DFT results

Calculations on NdRhTe [F4̄3m, #216] with r2SCAN+rVV10 (remark: 4f moments left out) yield a net magnetization of 0.00 μ_B/atom. Calculations on Ac₂BiO₂ [Cmce, #64] (temperature: 300, bands: hse06, doping: 20) with Boltzmann transport at a constant relaxation time (r2SCAN's bands fitted to HSE06's, with spin-orbit coupling) yield a Seebeck coefficient at 300 K and an electron concentration of 10²⁰ cm⁻³ in the constant relaxation time approximation of -190 uV/K, a conductivity effective mass at an electron concentration of 10²⁰ cm⁻³ and 300 K of 0.55 m_e, an n-type Nv*K* at 300 K and a carrier density of 10²⁰ cm⁻³ of 6.4, a doping-optimized n-type power factor at 300 K for a 10 fs scattering time of 18.9 μW/(cm K²), a best-axis power factor S²σ at optimal electron doping at 300 K for a relaxation time of 10 fs of 31.9 μW/(cm K²) and an n-type power factor anisotropy at 300 K (best-axis peak over worst-axis value at the same doping) of 21.8. Calculations on GeAs₂Te₂ [R3̄m, #166] with r2SCAN+rVV10 yield a volumetric mass density of 6.23 g cm⁻³, a formation energy with respect to competing phases of 100 meV atom⁻¹, a cohesive energy (E_coh) of 2.96 eV/atom and a total DOS at the Fermi energy of 0.57 per eV per atom. Calculations on Tl2Ni2O7 [C2] with r2SCAN's bands fitted to HSE06's (with spin-orbit coupling) yield an Eg used (HSE06+SOC) of 2.39 eV. With r2SCAN+rVV10, we obtain for POF₃ [P3̄m1, #164] a bulk modulus K of 12 GPa. Calculations on SrBiFeTiO₆(001) [Pc, #7] with DFT-r2SCAN yield a γ_surf of 0.98 J/m². Calculations on CsVN₂ [C2/c, #15] with DFT-r2SCAN yield a rigidity modulus of 15 GPa and a tensile modulus of 39 GPa. Calculations on VMo3O11F [P1] with r2SCAN+U yield a heat of formation of -2.03 eV/atom. With DFT-r2SCAN, we obtain for Ru3V2O10 [P42/mnm] a heat of formation of -1.77 eV/atom. Calculations on Lu₂Si₂O₇ [P2₁/c, #14] with DFT-r2SCAN yield a rigidity modulus of 74 GPa and a tensile modulus of 191 GPa. As measured, Lu2Si2O7 (beta (type C), C2/m) has a Young's modulus of 198 GPa (ceramic, 300 K, nanoindentation). With derived from AMSET without the carriers' screening of phonons (r2SCAN's bands fitted to HSE06's, with spin-orbit coupling), and from the phonons' Boltzmann equation (r2SCAN), we obtain for Li₆Hf₂Zr₅TiNi₈In₆Pb₂ [Cm, #8] (temperature: 300, bands: hse06, carriers: electrons, doping: 19) a maximum figure of merit zT under electron doping at 300 K based on the computed lattice thermal conductivity of 0.30. Calculations on MgNi₂O₄ [I4₁/amd, #141] (start: HSE06) with spin-polarised G0W0 from HSE06 (with r2SCAN+U's spin-orbit coupling added) yield a HSE06+G0W0 band gap with spin-orbit coupling of 2.21 eV, a conduction band edge spin splitting (HSE06+G0W0 with SOC) of 0.61 eV and a HSE06+G0W0+SOC energy of the lowest empty d level relative to the conduction band minimum of 0.00 eV. With DFT-HSE06, we obtain for C₃F [R3̄m, #166] a calculated band gap Eg of 5.86 eV. Calculations on La₂Tm₆CP₆ [Fm3̄m, #225] with DFT-r2SCAN (remark: 4f moments left out) yield a highest magnetic moment on any atom of 0.02 Bohr magnetons and a magnitude of the spin polarisation of the Fermi-level density of states of 6 %. Calculations on NaC₆(010) [P2/m, #10] with DFT-r2SCAN yield an electron work function of 2.84 eV. Calculations on Be₇SiN₆ [P4₂/nnm, #134] with DFT-r2SCAN yield a calculated band gap Eg of 3.34 eV.